Calculated properties

With G0W0+BSE, we obtain for K2CsBr3 in #71 (P = 4 GPa) a refractive index at λ = 589 nm from the Bethe–Salpeter equation of 1.745.
With HSE06+BSE, we obtain for rock-salt CaO in Fm-3m (-3% biaxial strain in the (111) plane, other dimensions held) a refractive index at λ = 589 nm from the Bethe–Salpeter equation of 2.061. When unstrained CaO (cubic, Fm-3m) is measured, the refractive index is 1.837 (293 K).
With HSE06+BSE, we obtain for ZnSiN2 in I-42d (at 4.5 GPa) a refractive index at λ = 589 nm from the Bethe–Salpeter equation of 2.323. In experiments on ZnSiN2 (Pna21), the refractive index is 2.205 (film, at 676.4 nm, along c, TE max guided mode, assumed to be n_z).
With HSE06+BSE, we obtain for ordered Al0.5Ga0.5SbO4 in #3 ((001) in-plane biaxial strain of +1%, no out-of-plane cell relaxation) a refractive index at λ = 589 nm from the Bethe–Salpeter equation of 2.058.
Calculations on ordered Cs0.5Rb0.5NaS in #99 with HSE06+BSE yield a refractive index at λ = 589 nm from the Bethe–Salpeter equation of 2.253.
With G0W0+BSE, we obtain for AgHS in #39 ((100) in-plane biaxial strain of +1.5%, no out-of-plane cell relaxation) a refractive index at λ = 589 nm from the Bethe–Salpeter equation of 2.387.
With HSE06+BSE, we obtain for Mg2ZnCdO4 in I-4 a refractive index at λ = 589 nm from the Bethe–Salpeter equation of 2.086.
Calculations on hexagonal BaBr2 in #189 with HSE06+BSE yield a refractive index at λ = 589 nm from the Bethe–Salpeter equation of 2.109. Measurements on BaBr2 (Pnma) find a refractive index of 1.75 (single value).
Calculations on β-Y2Si2O7 (biaxially strained by -1% in the (001) plane) with HSE06+BSE yield a refractive index at λ = 589 nm from the Bethe–Salpeter equation of 1.847. Measurements on unstrained Y2Si2O7 (phase not stated) find a refractive index of 1.738 (at 589 nm, middle principal value).
With HSE06+BSE, we obtain for Al3GaO6 in Pc (-2% uniaxial strain along [010]) a refractive index at λ = 589 nm from the Bethe–Salpeter equation of 1.915.
Calculations on GaSbO4 in #14 with HSE06+BSE yield a refractive index at λ = 589 nm from the Bethe–Salpeter equation of 2.072.
Calculations on zinc-blende BP in #216 (uniaxial ε_[110] = +2%, ε_⊥ = 0) with HSE06+BSE yield a refractive index at λ = 589 nm from the Bethe–Salpeter equation of 3.223. In experiments on unstrained BP (F-43m), the refractive index is 2.98 (single crystal, Brewster angle at 778 nm).
With HSE06+BSE, we obtain for Al3BN4 in #215 a refractive index at λ = 589 nm from the Bethe–Salpeter equation of 2.222.
Calculations on B2NAs in I-42d with HSE06+BSE yield a refractive index at λ = 589 nm from the Bethe–Salpeter equation of 2.915.
With G0W0+BSE, we obtain for Sc2AlF9 in P-3m1 (remark: doubtful: the result may have an error that comes from the set-up or the analysis) a refractive index at λ = 589 nm from the Bethe–Salpeter equation of 1.397.
Calculations on TlY2CsSe4 in #187 with HSE06+BSE yield a refractive index at λ = 589 nm from the Bethe–Salpeter equation of 2.842.
Calculations on beta-Ga2O3 in C2/m with HSE06+BSE yield a refractive index at λ = 589 nm from the Bethe–Salpeter equation of 1.984. Measurements on it find a refractive index of 1.93.
Calculations on AlGa4BN6 in #146 (+1% uniaxial strain parallel to [0001]) with HSE06+BSE yield a refractive index at λ = 589 nm from the Bethe–Salpeter equation of 2.316.
With HSE06+BSE, we obtain for Y3GaO6 in Cmc21 a refractive index at λ = 589 nm from the Bethe–Salpeter equation of 2.050.
Calculations on ordered In0.5GaAl0.5O3 in #148 (P = 2.5 GPa) with HSE06+BSE yield a refractive index at λ = 589 nm from the Bethe–Salpeter equation of 1.991.
Calculations on β-TeO3 (+1.6% uniaxial strain parallel to [0001]) with G0W0+BSE yield a refractive index at λ = 589 nm from the Bethe–Salpeter equation of 2.098.
With G0W0+BSE, we obtain for cubic BAs (-1% uniaxial strain parallel to [001]) a refractive index at λ = 589 nm from the Bethe–Salpeter equation of 3.363. Experimentally, unstrained BAs (zincblende, F-43m) has a refractive index of 3.04 (at 908 nm).
Calculations on Zn2Sc3InO8 in R-3m with HSE06+BSE yield a refractive index at λ = 589 nm from the Bethe–Salpeter equation of 2.059.
With HSE06+BSE, we obtain for ordered Hf0.75Zr0.25O2 in #115 (biaxially strained by -0.75% in the (100) plane) a refractive index at λ = 589 nm from the Bethe–Salpeter equation of 2.287.